DFT results

[PBEsol] Ca2Y3ScO8 (Cm): volume = 13.3 Å³/atom
[r2SCAN-L] YPdGa (P-62m), -1.6% biaxial strain in the (0001) plane: mean in-plane stress, positive in tension = -2.467 GPa
[r2SCAN] GaCoF6 (R-3), under an applied pressure of 10 GPa: lattice constant a = 4.606 Å, lattice constant c = 13.10 Å, density = 5.021 g/cm³, shortest distance from Co to its first shell of neighbours = 1.885 Å, longest distance from Co to its first shell of neighbours = 1.885 Å, change in volume = -13.23 %
[r2SCAN] Ru2NiAl3 (P4/mmm): lattice constant a = 2.976 Å, lattice constant c = 8.681 Å, density = 7.379 g/cm³, mean distance to the nearest neighbour = 2.541 Å, shortest distance from Al to its first shell of neighbours = 2.527 Å, longest distance from Al to its first shell of neighbours = 2.976 Å
[rev-vdW-DF2] Ba2InBi5 (I4mm): computed band gap = 0.00 eV
[HSE06] SrGeBr6 (R-3m) (remark: doubtful: it relaxed to a cell whose proportions differ from the given one's by over 8%): computed band gap = 2.15 eV
[PET-OMAD-S (machine-learned potential)] VSi (P2_13): shear modulus (Hill average) = 66.47 GPa, Young's modulus (Hill average) = 177.3 GPa, elastic constant C11 = 306.2 GPa, elastic constant C12 = 113.9 GPa, elastic constant C44 = 51.70 GPa, Poisson's ratio (Hill average) = 0.334
[GFN1-xTB (tight binding)] Nb7Ni (R-3m), -0.5% strain applied along the [11-20] axis: volume = 18.6 Å³/atom
[SevenNet-l3i5 (machine-learned potential)] NbBi6O12 (R-3): elastic constant C44 = 30.28 GPa, Poisson's ratio (Hill average) = 0.329, longitudinal speed of sound in a polycrystal = 3.883 km/s, transverse speed of sound in a polycrystal = 1.961 km/s, elastic Debye temperature = 262.1 K
[HSE06] fergusonite YNbO4 (C2/c), -1.5% biaxial strain in the (010) plane: volume = 12.0 Å³/atom [observed: unstrained YNbO4 (C2/c): volume 12.36 Å³/atom (diffraction)]
[PBEsol] BaCuZn2 (Cmcm), biaxially strained by +3% in the (100) plane: volume = 22.4 Å³/atom
[rSCAN] TiNbN (P4/nmm): density of states within about 0.2 eV of the Fermi level = 0.422 states/eV per atom